DFT results

With DFT (PBEsol), we obtain for wurtzite InAs (P63mc) (+1.5% shear strain between [1-100] and [11-20]) a calculated band gap of 0.0 eV. Experiment gives InAs (wurtzite, P63mc) a band gap of 0.48 eV (nanostructure, 10 K, polarized photocurrent spectroscopy).
Calculations on Al2GaSiSr (P-3m1) (uniaxial strain ε = -1% along [1-100]) with RPBE yield a calculated band gap of 0.0 eV.
With DFT (LDA), we obtain for delafossite CuRhO2 (R-3m) a calculated band gap of 0.7 eV. In experiments on it, the optical gap is 1.9 eV (roughly, at an unstated temperature, by diffuse reflectance, on a powder).
Calculations on ordered Ge0.5Si0.5O2 (P-42_1m) with r²SCANh yield a calculated band gap of 4.4 eV.
With DFT (LDA), we obtain for Ge2SeSn2Te3 (Pm) (biaxial ε_∥ = +1%, (001) plane) a calculated band gap of 0.4 eV.
With DFT (PBE), we obtain for SnGeO4 (Cmmm) (+3% uniaxial strain along [001]) a calculated band gap of 0.5 eV.
With DFT (PBE), we obtain for NiAg3In8 (C2) (+0.5% uniaxial strain along [001]) a calculated band gap of 0.0 eV.
With PBE0, we obtain for CsCrP2Se7 (C2) (+1% uniaxial strain along [100], other dimensions held) a calculated band gap of 2.8 eV.
With DFT (PBEsol), we obtain for MnSO4 (Cmcm) (spins alternating (001) planes) a calculated band gap of 2.2 eV.
Calculations on ordered Zr0.25Ti0.75O2 (P2/m) with DFT (PBE) yield a calculated band gap of 2.0 eV.
With DFT (LDA), we obtain for platinum monogermanide (R-3m) (in the unit cell of SnGe) a calculated band gap of 0.0 eV. Experiment gives unstrained PtGe (B31, Pnma) a band gap of 0 eV (a metal, no gap).
Calculations on AsBrNi2 (P-4m2) with hybrid DFT (HSE06) yield a calculated band gap of 1.0 eV.
Calculations on Ge3N8Zr3 (R3) with DFT (PBE) yield a calculated band gap of 2.3 eV.
Calculations on ordered In0.125Al0.875N (P3m1) (in the unit cell of GaAl7N8) with DFT (PBEsol) yield a calculated band gap of 1.4 eV.
With DFT (PBEsol), we obtain for ordered Sn0.125Si0.875 (R3) (at 4.5 GPa) a calculated band gap of 0.0 eV.
With AM05, we obtain for AlTh (Cmcm) (uniaxial strain ε = +2.4% along [100]) a calculated band gap of 0.0 eV.
With PBE0@PBE, we obtain for LiNbO3-type lithium metatantalate a calculated band gap of 6.3 eV. Experimentally, it has a band gap of 4.8 eV.
With PBE0, we obtain for Ge4SiSn (P3m1) (biaxial ε_∥ = -0.75%, (11-20) plane) a calculated band gap of 0.0 eV.
With rev-vdW-DF2, we obtain for GeO3Zr (I4/m) (at 1.5 GPa) a calculated band gap of 1.8 eV.
Calculations on AsClCuGa (I2_12_12_1) (biaxial ε_∥ = -2.4%, (100) plane) with DFT (PBE) yield a calculated band gap of 0.3 eV.
Calculations on As2In3P (P3m1) with PBE0 yield a calculated band gap of 1.3 eV. When As2In3P (alloy, F-43m) is measured, the band gap is 0.7 eV (0 K, transmission edge and photoluminescence).
Calculations on ordered Mg0.125Zn0.875S (P3m1) (biaxial ε_∥ = +1%, (0001) plane) with DFT (PBE) yield a calculated band gap of 2.1 eV.
With DFT (r2SCAN), we obtain for lanthanum copper oxysulfide (P4/nmm) (uniaxial strain ε = +3% along [110]) a calculated band gap of 1.9 eV. In experiments on unstrained LaCuOS (ZrCuSiAs type, P4/nmm), the band gap is 3.1 eV.
With PBE0@PBE, we obtain for a sheet of MgSn5O6 a calculated band gap of 4.3 eV.
Calculations on FeLa2MnO6 (Fm-3m) with hybrid DFT (HSE06) yield a calculated band gap of 0.0 eV.
Calculations on LaNb2O8Y (C2) (shear strain of +2.25% between the [001] and [010] directions) with HSE06@PBE yield a calculated band gap of 5.7 eV.
With LDA (VWN), we obtain for AlIn2Lu (P4/mmm) a calculated band gap of 0.0 eV.
Calculations on a free-standing 2D crystal of Sc2SeTe2 with HSEsol yield a calculated band gap of 1.3 eV.
With DFT (PBE), we obtain for ClNNaNb (P-6m2) a calculated band gap of 0.0 eV.
With GW (G0W0@PBE), we obtain for matlockite (ClFPb) (biaxial ε_∥ = +3%, (001) plane) a calculated band gap of 4.8 eV. When unstrained ClFPb (P4/nmm) is measured, the band gap is 5.2 eV (single crystal, reflection spectroscopy).
With revPBE, we obtain for LaNaO4V (I4mm) (non-spin-polarized) a calculated band gap of 0.0 eV.
Calculations on cadmium iron oxide (I4_1/amd) with hybrid DFT (HSE06) yield a calculated band gap of 2.9 eV. Measurements on CdFe2O4 (Fd-3m) find a band gap of 2.3 eV.